Within SevenNet-l3i5 (machine-learned potential), rhombohedral Au3Sn3Bi (No. 148) (remark: doubtful: it relaxed to a cell whose proportions differ from the given one's by over 8%) is found to have a volume per atom of 27.5 Å³/atom. Within r²SCAN, trigonal Zr3Ta2AlC2 (No. 156) is found to have a volume per atom of 16.6 Å³/atom. Within SevenNet-0 (machine-learned potential), monoclinic NaHfZr2O6 (No. 8) is found to have a volume per atom of 13.3 Å³/atom. tetragonal LaPt2Zn2 (No. 139) was studied in PBEsol, where its volume per atom equals 18.9 Å³/atom. Experiment gives TiS (P63/mmc) a volume of 15.18 Å³/atom (diffraction). Within vdW-DF2, NiAs-type titanium monosulfide is found to have a volume per atom of 16.3 Å³/atom. orthorhombic TaNbW2Co12 (No. 42) was studied in r²SCAN (remark: doubtful), where its volume per atom equals 11.9 Å³/atom. Within PBEsol, monoclinic FePSe (No. 14) is found to have a volume per atom of 14.0 Å³/atom. Within PBEsol, monoclinic Cd2MgZnSTe3 (No. 8) is found to have a volume per atom of 29.9 Å³/atom. triclinic PdGe3P2 (No. 1) was studied in PET-MAD-S 1.6 (machine-learned potential), where its volume per atom equals 18.7 Å³/atom. Within r²SCAN, ullmannite-type IrSbSe is found to have a volume per atom of 20.1 Å³/atom. tetragonal Ag2Al (No. 129) was studied in r²SCAN, where its volume per atom equals 16.8 Å³/atom. MgHgZn2Te4 (I-42m) was studied in PET-OMat-S+D3(BJ) (machine-learned potential), where its volume per atom equals 31.0 Å³/atom. In the lab, LaCo2As2 (I4/mmm) shows a volume of 17.21 Å³/atom (298 K, diffraction). Within PBEsol, tetragonal LaCo2As2 (No. 139) is found to have a volume per atom of 16.7 Å³/atom. orthorhombic Hf3TiV2Si4Ge2 (No. 25) was studied in TM (remark: doubtful: the cell isn't fully relaxed), where its volume per atom equals 15.4 Å³/atom. Within EAM (force field), hexagonal Cu5Al (No. 189) is found to have a volume per atom of 11.7 Å³/atom. Ti4Mo3 (C2/m) was studied in PET-OMat-S (machine-learned potential), where its volume per atom equals 16.2 Å³/atom. rhombohedral Ba2AuO2Cl (No. 166) was studied in r²SCAN+D3(BJ), where its volume per atom equals 25.6 Å³/atom. VReMoO8 (P3m1) was studied in vdW-DF2, where its volume per atom equals 16.2 Å³/atom. monoclinic Y4Ag4SeS3Te4 (No. 8) was studied in MACE-MPA-0 (machine-learned potential), where its volume per atom equals 26.6 Å³/atom. tetragonal Mn3Fe3PtNi (No. 99) was studied in PBEsol, where its volume per atom equals 11.1 Å³/atom. Within HSE06, cubic BaRa3Te4 (No. 221) is found to have a volume per atom of 46.5 Å³/atom. Within PBEsol, rhombohedral LaTlSeTe (No. 160) is found to have a volume per atom of 33.4 Å³/atom. Within PET-OMat-S (machine-learned potential), monoclinic Mn2Fe2Pt4Ni5 (No. 8) is found to have a volume per atom of 13.0 Å³/atom. When CrGaSe3 (Pnma) is measured, the volume is 23.41 Å³/atom (diffraction). Within vdW-DF2, orthorhombic CrGaSe3 (No. 36) is found to have a volume per atom of 25.2 Å³/atom.